First-principles data

According to r2SCAN, Ta2PdSb3 in P-4m2 has a cell volume per atom of 20.4 Å3/atom.
According to r2SCAN+D3(BJ), GeH3Cl in Cmc21, No. 36 (pressure: 1 GPa) (remark: doubtful) has a hole effective mass (harmonic mean over directions) of 1.192 m₀.
According to G0W0+BSE, SiC2N4 in Pn-3m, No. 224 (+1.2% (111) biaxial strain) has an E_b^exc of the direct-exciton ground state of 2.060 eV.
At the PBEsol+DMFT level, Ni2C in P42/mnm, No. 136 shows a theoretical E_gap of 0.00 eV.
According to PBEsol, Hf2Ti3Fe in R-3m, No. 166 has a cell volume per atom of 16.6 Å3/atom.
At the MACE-MPA-0 (machine-learned potential) level, Y2TiHf3Ir6 in Immm, No. 71 shows a K_0 of 158 GPa.
At the HSE06 level, Lu4Sn3GeO14 in R-3m shows a theoretical direct band gap of 4.570 eV.
According to r2SCAN, Ba3LaZn4 in P4/mmm has a cell volume per atom of 31.8 Å3/atom.
According to PET-OMat-S (machine-learned potential), Co2NiPd in P21/m (remark: without LO-TO splitting) has a highest Γ-point phonon frequency of 259 cm^-1.
Measurements on SnSe (Pnma) find a formation enthalpy of -88.7 kJ/mol (298.15 K). At the LDA level, NaCl-type SnSe (NaCl-type starting structure) (remark: doubtful: it includes the strain energy of another functional's geometry) shows an E_form of -0.42 eV per atom.
At the PET-OMat-S (machine-learned potential) level, SrMgIn2Ga2 in P-3m1, No. 164 (remark: without LO-TO splitting) shows a highest Γ-point phonon frequency of 176 cm^-1.
At the WC level, rock-salt CrC shows a near-Fermi-level density of states (DOS, window half-width ≈ 0.2 eV) of 1.095 states/eV per atom, a mean Fermi velocity ⟨v_F⟩ of 2.810 10⁵ m/s, a near-E_F spin polarization of 37.06 % and a largest single-site spin moment (m_max) of 0.653 Bohr magnetons.
According to MACE-MPA-0 (machine-learned potential), Ag4ScGaB2S8 in C2, No. 5 has a softest optical mode frequency at q = 0 (negative if unstable) of 35.20 cm^-1.
According to PBEsol, Ti3Nb2C4 in C2/m, No. 12 (-3.6% (010) biaxial strain) has a cell volume per atom of 10.8 Å3/atom.
At the LDA level, CoNi4Al5 in P3m1, No. 156 (-3.6% (0001) biaxial strain) shows a magnetic moment per atom of 0.10 μ_B/atom.
At the r2SCAN0 level, Ti2Pd2InSb in Ama2 (at 2.5 GPa) shows a theoretical E_gap of 1.48 eV.
According to PBEsol, AgPd2Zn in P4/mmm, No. 123 (relaxed from Cmmm) (remark: doubtful: differences from other cells or methods may come from unequal k-meshes, smearings or other settings) has a G_VRH of 43.99 GPa and a VRH Young's modulus of 120.9 GPa.
According to PET-OMAD-S (machine-learned potential), Cd3Zn5S4Se4 in P3m1, No. 156 has a softest optical mode frequency at q = 0 (negative if unstable) of 20.65 cm^-1.
At the DD-r2SCANH level, Sr2Ca2PBiO in I4mm, No. 107 shows a theoretical E_gap of 1.74 eV.
At the PBEsol level, MnFe6 in C2/m, No. 12 (uniaxial strain ε = +1% along [010]) (remark: not the ground state; doubtful) shows a magnetic moment per atom of 0.13 μ_B/atom.
At the HSE06+D3 level, Se2S in P21, No. 4 (remark: doubtful: it relaxed to a cell whose proportions differ from the given one's by over 8%) shows a cell volume per atom of 29.9 Å3/atom.
According to HSE06, InB3NP3 in Pm, No. 6 has a near-Fermi-level density of states (DOS, window half-width ≈ 0.2 eV) of 0.133 states/eV per atom.
At the RPA@r2SCAN level, W2RhAl3 in R-3m shows an E_form of -0.31 eV per atom.
According to PBEsol, BaCa3Rh6Cu2 in R3m, No. 160 has a near-Fermi-level density of states (DOS, window half-width ≈ 0.4 eV) of 0.935 states/eV per atom.
According to PBEsol, VPb in P213, No. 198 has a softest optical mode frequency at q = 0 (negative if unstable) of 65.63 cm^-1.
According to HSE06, Be8Ta3Ti in Fmmm, No. 69 has an E_form of -0.24 eV per atom.
At the HSE06+D3(BJ) level, Nb2MoS2Se4 in P3m1 shows a theoretical E_gap of 0.00 eV.
At the r2SCAN level, IrPtCu3Al5 in P4mm, No. 99 shows a theoretical E_gap of 0.00 eV.
According to PBEsol, VW7 in P4/mmm, No. 123 has a cell volume per atom of 15.3 Å3/atom.
As measured, Sr2SnO4 (Cmce) at ambient pressure has an optical gap of 4.6 eV (roughly, at an unstated temperature, by optical absorption). According to LAK, K2NiF4-type Sr2SnO4 in I4/mmm, No. 139 (pressure: 1.5 GPa) has a theoretical E_gap of 3.80 eV.
According to HSE06@PBE, Hf2GeSiO8 in P-4m2 (+0.5% biaxial strain in the (001) plane) has a theoretical direct band gap of 4.901 eV.
At the r2SCAN level, TiNb2Ge in Cmcm, No. 63 shows a θ_D from elastic constants of 342.6 K.